Computed values

| Crystal | Symmetry | System | observed | Method | Remark | Result |
|---|---|---|---|---|---|---|
| Cs2RbCaF5 | Pmm2 | compare: mixture | - | RPBE against the same mixture | - | RPBE formation energy with respect to the mixture of competing phases 13 meV per atom |
| double perovskite Ba2LuTaO6 | - | - | - | GW (G0W0@r2SCAN) | - | computed band-gap energy 5.49 eV |
| Mg5Po3Te2 | Cmc21 | - | - | r2SCAN+rVV10 | - | mass density 4.69 g/cc; energy above the lowest-energy combination of other phases 17 meV per atom; crystal binding energy relative to isolated atoms 2.98 eV atom⁻¹ |
| Pa2Os2Ir4B | I4/mmm, #139 | - | - | r²SCAN | - | average volume per atom 15.7 Å³/atom |
| CaGeP2 | Pna2_1, #33 | - | - | r2SCAN+rVV10 | - | mass density 3.20 g/cc; energy above the lowest-energy combination of other phases 86 meV per atom; crystal binding energy relative to isolated atoms 3.99 eV atom⁻¹ |
| BaLaFe2O6 | R-3, #148 | - | - | r²SCAN | - | average volume per atom 12.1 Å³/atom |
| SmZn3 | P6_3/mmc, #194 | - | - | GGA-PBE | 4f moments left out | net magnetic moment μ 0.00 μ_B/atom |
| SrSiN2 | I-42d, #122 | - | - | r²SCAN | - | ΔH_f -1.33 eV atom⁻¹ |
| K2PbCl6 | P21/c | - | - | DD-RSH-CAM with spin-orbit coupling | - | computed DD-RSH-CAM minimum direct gap minus fundamental gap 0.02 eV |
| Cs2HgCl4 | I4/mmm | - | - | r2SCAN+rVV10 | - | net magnetic moment μ 0.00 μ_B/atom |
| Li2CdSi | F-43m, #216 | - | - | r²SCAN | - | bulk modulus 53 GPa |
| CuBeS2 | I-42d | - | - | a learned potential, on a structure that the potential relaxed and DFT didn't | - | V_MLIP (MLIP-relaxed geometry, not DFT-relaxed) 15.72 Å³/atom; formation energy from a machine-learning potential on its own relaxed structure without DFT relaxation -0.652 eV atom⁻¹; ΔE_MLIP vs. competing phases (MLIP-relaxed, not DFT-relaxed) 133 meV per atom |
| KCoMnF7 | P-1 | - | - | r2SCAN+U | - | mass density 3.53 g/cc; energy above the lowest-energy combination of other phases 41 meV per atom |
| BaHgSn | P6_3/mmc, #194 | - | volume 33.17 Å³/atom (diffraction) | r2SCAN+rVV10 | - | average volume per atom 33.4 Å³/atom |
| Pd2PtS6 | P-1, #2 | - | - | HSE06+D3 | - | net magnetic moment μ 0.00 μ_B/atom |
| MnFe2O4 | Imma, #74 | transition: Curie | - | r²SCAN | - | magnetic energy difference E_disordered − E_ordered 141 meV per spin; local magnetic moment size in the magnetically disordered state relative to the ordered state 101 %; pressure difference Δp (magnetically disordered minus ordered) 2.2 GPa |
| SrCaMgP2 | Cmc2_1, #36 | - | - | HSE | - | net magnetic moment μ 0.00 μ_B/atom |
| LaPdPb | P-62m, #189 | - | - | GGA-PBE | - | average volume per atom 25.5 Å³/atom |
| MnO | P321 | - | MnO (Fm-3m): volume 10.97 Å³/atom (diffraction) | r2SCAN+U | - | average volume per atom 13.2 Å³/atom |
| Mn4CrO8 | Cm, #8 | - | - | r2SCAN+U | - | mass density 4.85 g/cc |
| BiSe2 | C2/m, #12 | - | - | HSE06+D3 | - | ΔH_f -0.30 eV atom⁻¹ |
| CaMg3Zn2P4 | P-3m1 | - | - | r²SCAN | - | average volume per atom 19.3 Å³/atom |
| Bi2Ge2Te5 | P3m1, #156 | - | - | r2SCAN+D4 | - | computed monolayer E_g,dir − E_g 0.09 eV; IP of the freestanding monolayer 5.00 eV; ΔE_vac across an isolated layer 0.63 eV; computed E_g(monolayer) − E_g(bulk) 0.19 eV; net sheet magnetisation of a free-standing layer 0 μB per nm² |
| Mo7MnC4 | P1, #1 | - | - | r²SCAN | - | ΔH_f -0.11 eV atom⁻¹ |
| LiYPdSn | F-43m | - | - | HSE | - | net magnetic moment μ 0.00 μ_B/atom |
| La3Ir9Pb2B4 | C2/m, #12 | nonmagnetic calculation | - | r²SCAN | - | ΔH_f -0.60 eV atom⁻¹ |
| Li2HfN2 | P-3m1 | - | - | r²SCAN | - | mass density 7.40 g/cc; energy above the lowest-energy combination of other phases -111 meV per atom; crystal binding energy relative to isolated atoms 5.20 eV atom⁻¹ |
| MnPt(CN)3 | C2/m, #12 | - | - | GGA-PBEsol | - | net magnetic moment μ 0.00 μ_B/atom |
| Na2ZnS2 | P-42m, #111 | - | - | r2SCAN+rVV10 | - | average volume per atom 22.5 Å³/atom |
| Y2Pd6B | Fm-3m, #225 | - | - | r²SCAN | - | mass density 9.43 g/cc; crystal binding energy relative to isolated atoms 5.18 eV atom⁻¹; DOS at the Fermi level 1.07 per eV per atom |
| Li3V2O5 | P-1, #2 | - | - | r2SCAN+U | - | mass density 3.93 g/cc; energy above the lowest-energy combination of other phases 30 meV per atom |
| CuAl2PS2 | I-4m2, #119 | - | - | r2SCAN+rVV10 | - | ΔH_f -0.87 eV atom⁻¹ |